Computed values

[PBE] calcite-type vanadium borate: density = 4.01 g/cm³, cohesive energy = 6.50 eV/atom, states at Fermi level = 0.40 per eV per atom
[PBE] Ag3 O8 V3 in P-3: volume = 13.8 Å³ per atom
[r2SCAN] C2 Cu1 N2 Tl1 in Immm: net moment = 0.00 μB per atom
[the RPA on formation and cohesion (on PBEsol's orbitals)] Ti2SnB in R-3m: cohesive energy by the RPA = 4.92 eV per atom
[r2SCAN] B4 Ir1 Pt1 V4 in Pmmm, spin polarisation off: energy of formation = -0.73 eV per atom
[PBE] Co4 Fe1 in Pnma: energy of formation = 0.03 eV per atom
[r2SCAN] Cs5AuSn4 in I-4: energy of formation = -0.37 eV per atom
[r2SCAN] ordered ThAuIn0.5Al0.5 in P-4m2: energy of formation = -0.67 eV per atom
[r2SCAN] K4 Pd1 Sn4 in I222: net moment = 0.00 μB per atom
[r2SCAN] Al3 Cs2 F12 Na1 in R-3m: volume = 14.4 Å³ per atom [experiment: volume = 14.44 Å³/atom (diffraction)]
[a learned potential, which relaxed it where DFT didn't] B1 Na3 O5 Si1 in Cm: volume, as a learned potential alone relaxes it = 12.74 Å³ per atom, formation energy, as a learned potential alone relaxes it = -2.532 eV per atom, energy above rivals, as a learned potential alone relaxes it = 93 meV per atom
[r2SCAN] Au2 Cu1 Li1 in P4/mmm: volume = 14.5 Å³ per atom
[PBEsol] In1 Th1 in Fd-3m: density = 10.42 g/cm³, states at Fermi level = 1.20 per eV per atom
[r2SCAN+D4] C1 Cl2 O1 Pt1 in P42/m: energy of formation = -0.68 eV per atom
[r2SCAN] Bi1 La1 Rh1 in F-43m: volume = 26.9 Å³ per atom
[r2SCAN+U] manganese tungstate in F-43m: theoretical least direct gap = 4.27 eV
[r2SCAN] Na1 S2 Zr1 in R-3m: shear modulus = 42 GPa, Young's modulus = 103 GPa
[PBEsol+DMFT at 600 K with a fixed double counting, paramagnetic] Ir2 Mn1 in Pnma, double counting: fixed, kelvin: 600: paramagnet's gap by DMFT = 0.0 eV, mass enhancement by DMFT = 2.4, electronic heat capacity coefficient γ by DMFT, per formula unit = 20.6 mJ/(mol K²), paramagnet's largest lasting local moment along one axis by DMFT = 1.7 μB, largest instantaneous local moment along one axis by DMFT = 2.68 μB
[r2SCAN] Be4 Ni5 P1 in R-3m: energy of formation = -0.42 eV per atom
[PBE] K6 Pd1 Pt2 in Immm, spin polarisation off: energy of formation = 0.03 eV per atom
[r2SCAN+U] Mn1 O4 Sm2 in I4/mmm: energy of formation = -3.19 eV per atom
[r2SCAN] C15 CaIr2 in Fd-3m: density = 13.21 g/cm³, energy above competing phases = 21 meV/atom, cohesive energy = 5.97 eV/atom, states at Fermi level = 0.61 per eV per atom
[r2SCAN+rVV10] platinum(II) iodide in P41212: theoretical least direct gap = 1.20 eV
[r2SCAN+rVV10] Al2 Ra1 Te4 in Cccm: density = 5.11 g/cm³, energy above competing phases = -59 meV/atom, cohesive energy = 3.78 eV/atom